Calculated properties

We ran mBEEF on the (100) surface of tetragonal ordered Mg0.25Zn0.75O [I4/mmm, no. 139] (10.6 Å film) and found that its theoretical smallest direct gap is 2.166 eV. Measurements on Mg0.25Zn0.75O (alloy, wurtzite, P63mc) find a band gap of 3.8 eV (film, 300 K, optical absorption).